First-principles data

With r²SCAN+rVV10, we obtain for ilmenite-type VCuO3 in R-3 a cell volume per atom of 10 Å3/atom. With r2SCAN, we obtain for Zr3CBi in Cmcm a net spin moment of 0.0 μB/atom. With r²SCAN+rVV10, we obtain for gamma-AlBaF5 a cell volume per atom of 13 Å3/atom. Experiment gives AlBaF5 (P21) a volume of 13.47 Å³/atom (diffraction). With r²SCAN+rVV10, we obtain for the (10-1) surface of Na3BiMg2O6 in C2/m a surface energy of 1.0 J m⁻². With r2SCAN, we obtain for orthorhombic Cd2CuCa in Cmcm a modulus of rigidity (G) of 25 GPa and an E of 66 GPa. With HSE06, we obtain for chalcopyrite NaPN2 in I-42d a calculated lowest direct bandgap of 6.32 eV. Calculations on tetragonal AlInMgSe4 in I-4 with r²SCAN+rVV10 yield a cell volume per atom of 27 Å3/atom. Calculations on cubic FeWSi in F-43m with r2SCAN yield a LTC in the direction of easiest heat flow at 300 K from the phonon Boltzmann equation at the r2SCAN level of 37.99 W/(m K).